Simulation summary

Compound; Space group; System; Functional; Cell volume per atom [Å³/atom]; measured
NaLaZr2O6; Pmma; Pmma site ordering, fraction of unlike pairs = 67%; PBEsol; 13; -
Janus SnSSe; P3m1; +2.4% uniaxial deformation along [11-20]; PBE+D3; 25; -
GeSi3O8; C2; -; PBE; 15; -
B1 CsI; -; -; LAK; 58; CsI (Pm-3m): volume 47.62 Å³/atom (diffraction)
SiGe; R3m; -; Tersoff (force field); 21; -
GeSi3; Imm2; +0.5% biaxial strain parallel to (010); SevenNet-0 (machine-learned potential); 21; -
CsCl-type RhIn; Pm-3m; -; MACE-MPA-0 (machine-learned potential); 17; volume 16.32 Å³/atom (diffraction)
TaMo; Cmmm; -; MACE-MPA-0 (machine-learned potential); 17; -